First-principles data

With G0W0 with the Bethe-Salpeter equation (from r2SCAN), we obtain for HgMoO4 (space group #15) (remark: estimated for the indirect exciton, with the direct one at 3.71 eV) a calculated Eg^opt (G0W0+BSE) of 3.49 eV.
Calculations on Cu2MgSnS4 (space group I-42m) with AFQMC on cohesion (with the RPA's size correction) yield a cohesive energy from auxiliary-field quantum Monte Carlo of 3.81 eV atom⁻¹ and a ratio of the correlation contribution to the total cohesive energy of 44 %.
Calculations on LiNO3 (space group #167) with DFT-r2SCAN yield a calculated band gap of 3.67 eV.
With DFT-HSE06, we obtain for Ga4TiO8 (space group #12) a calculated band gap of 4.31 eV.
In experiments on ZrFe2 (Fd-3m), the shear modulus is 75.6 GPa (longitudinal and transverse sound velocities) and the Young's modulus is 186 GPa (polycrystal, sound velocities). Calculations on C15 ZrFe2 (space group Fd-3m) with DFT-r2SCAN yield a G of 84.6 GPa and a Young's modulus of 210 GPa.
When AgGaS2 (I-42d) is measured, the band gap is 2.64 eV (chalcopyrite). With HSE06+D3, we obtain for chalcopyrite AgGaS2 a calculated band gap of 2.36 eV.
With DFT-r2SCAN, we obtain for the (115) facet of Pd15Cu4Cd (space group #123) an E_vac − EF of 5.04 eV.
With DFT-r2SCAN, we obtain for Ca2ZnGe3 (space group #194) a bulk modulus B0 of 56 GPa.
Calculations on PuGa5 (space group Immm) with DFT-r2SCAN yield a density of 8.60 g/cc, an energy relative to competing phases of 44 meV per atom, an E_coh per atom of 3.20 eV atom⁻¹ and a DOS(EF) of 0.46 per eV per atom.
With r2SCAN+rVV10, we obtain for Rb2AgNbSe4 (space group Fddd) a calculated band gap of 2.05 eV.
With PBEsol+DMFT at 600 K, paramagnetic, we obtain for Sr2Ir3O8 (space group R-3m) (double counting: following, bands: pbesol, kelvin: 600) an Eg (DMFT, paramagnetic) of 0.0 eV, a correlation-induced mass enhancement calculated with DMFT of 1.36, a coefficient of the T-linear electronic heat capacity per formula unit in DMFT of 42.7 mJ/(mol K²), a local magnetic moment at long times in dynamical mean-field theory of 0.31 μB and an instantaneous on-site magnetic moment m_inst (DMFT) of 1.329 μB.
With DFT-r2SCAN, we obtain for Zr5Bi (space group #65) a net magnetic moment μ of 0.06 Bohr magnetons per atom.
Calculations on BaCaNI (space group #166) with AFQMC on cohesion (with the RPA's size correction) yield a cohesive energy from auxiliary-field quantum Monte Carlo of 3.762 eV atom⁻¹ and a ratio of the correlation contribution to the total cohesive energy of 47 %.
With AFQMC on the volume (with the RPA's size correction), we obtain for SnB4O7 (space group Pmn21) an AFQMC bulk modulus of 147.5 GPa, an AFQMC atomic volume of 8.46 Å³ per atom and a relative AFQMC correction to the equilibrium volume of -0.9 %.
Calculations on the (110) surface of Ag2ZnSnS4 (space group I-42m) with r2SCAN+rVV10 yield a surface energy σ of 0.62 J/m2.
With DFT-r2SCAN, we obtain for YP5 (space group #11) a cell volume per atom of 20.5 Å³ per atom.